Computed values

r²SCAN gives Na2Ag2GeSn (P-6m2, no. 187) a computed bandgap energy of 0.0 eV.

r²SCAN predicts that SrHOI (C2/m, no. 12) (lattice fixed to that of SrHOBr) has a computed bandgap energy of 5.0 eV.

GW (G0W0@HSE06) gives KTlO (C2/m, no. 12) a computed bandgap energy of 2.4 eV.

evGW0@r2SCAN predicts that InGeS3 (C2/m, no. 12) (at a pressure of 1 GPa) has a computed bandgap energy of 2.0 eV.

When Cu (Fm-3m) is measured, the band gap is 0 eV (a metal, no gap). r²SCAN predicts that 9R copper has a computed bandgap energy of 0.0 eV.

HSE gives CaBi2HfO6 (P-6m2) a computed bandgap energy of 1.7 eV.

HSE predicts that Cs3RbK2Bi2 (P3m1, no. 156) has a computed bandgap energy of 0.4 eV.

When unstrained SrBi2O6 (P-31m) is measured, the optical gap is 1.93 eV (diffuse reflectance). DD-r2SCANH predicts that SrBi2O6 (P-31m) (+3% uniaxial strain along [11-20], other dimensions held) has a computed bandgap energy of 3.1 eV.

In the lab, VN (NaCl type, Fm-3m) at ambient pressure shows a band gap of 0 eV (a metal, no gap). DFT-LDA gives cubic vanadium nitride (at a pressure of 16 GPa) a computed bandgap energy of 0.0 eV.

HSE predicts that Ca2PdCuP2 (P-6m2, no. 187) (biaxially strained by -1% in the (0001) plane) has a computed bandgap energy of 0.0 eV.

HSE predicts that Cs2AgCuBr6 (I4/mmm, no. 139) (biaxially strained by +3% in the (001) plane) (remark: doubtful) has a computed bandgap energy of 0.5 eV.

B3LYP predicts that Sr3Pb3N2Bi2 (P-3m1, no. 164) (at a pressure of 2 GPa) (remark: doubtful) has a computed bandgap energy of 0.6 eV.

r²SCAN predicts that BaAl2ZrO6 (P21/c, no. 14) (biaxially strained by -2.4% in the (001) plane) has a computed bandgap energy of 4.4 eV.

B3PW91 gives Sn3As4 (P-43m, no. 215) (at a pressure of 3 GPa) a computed bandgap energy of 1.5 eV.

vdW-DF3-opt2 gives BaNiPb2 (Cmcm, no. 63) a computed bandgap energy of 0.0 eV.

Measurements on In0.5Ga0.5N (alloy, wurtzite, P63mc) find a band gap of 1.75 eV (film, 295 K, optical absorption). SCAN+rVV10 gives GaInN2 (P-3m1) a computed bandgap energy of 0.7 eV.

LAK predicts that Ag2Ga2SeTe3 (Fmm2) has a computed bandgap energy of 0.0 eV.

GGA-PBEsol predicts that Ag2Cr3NbS8 (R-3m, no. 166) (120° spin structure) has a computed bandgap energy of 0.0 eV.

HSE06@PBE predicts that HfWO5 (Pm, no. 6) (biaxially strained by +1% in the (001) plane) has a computed bandgap energy of 3.2 eV.

mBEEF predicts that C28H32CdO9 (C2, no. 5) has a computed bandgap energy of 3.1 eV.

In the lab, V3Al (A15, Pm-3n) shows a band gap of 0 eV (a metal, no gap). r²SCAN gives V3Al (Cmcm, no. 63) a computed bandgap energy of 0.0 eV.

DFT-LDA predicts that Y4InGaN2 (P-6m2, no. 187) has a computed bandgap energy of 0.0 eV.

r2SCAN-L gives Ti3Co2Au3 (P-62m, no. 189) (+3.38% shear, axes [11-20] and [0001]) a computed bandgap energy of 0.0 eV.

GGA-PBEsol predicts that SrPbHf2O6 (Imm2, no. 44) has a computed bandgap energy of 3.4 eV.